DFT results

Task: estimate the r2SCAN with HSE06 band edges result for Li vacancy in Li2W2O7 in P-1 (site 2i at 0.31 0.24 0.4, in the growth that favours it most).
Answer: E_form at the VBM (q = +1) 1.97 eV, E_form at the VBM (q = 0) 2.21 eV and E_form at the VBM (q = -1) 3.59 eV

In the lab, CaTe (Fm-3m) shows an electron affinity of 3.53 eV (temperature dependence of conductivity and thermionic emission).
Task: estimate the r2SCAN+rVV10 result for the (100) surface of rock-salt CaTe (CaTe-terminated, with CaTe beneath, from the bulk band edges).
Answer: electron affinity χ 2.95 eV

Q: What does r2SCAN+rVV10 give for trigonal FeWTe2 in No. 156?
A: The Fermi-level density of states g(E_F) in the presence of SOC is 0.006 per eV per atom.

Task: estimate the r2SCAN with HSE06 band edges result for a substitutional Mg dopant in c-Si (remark: further charges may be stable).
Answer: (0/−) acceptor level above the valence band 0.67 eV, (0/−) acceptor level below the conduction band 0.48 eV, (−/2−) double acceptor level above the valence band 1.09 eV and (−/2−) double acceptor level below the conduction band 0.06 eV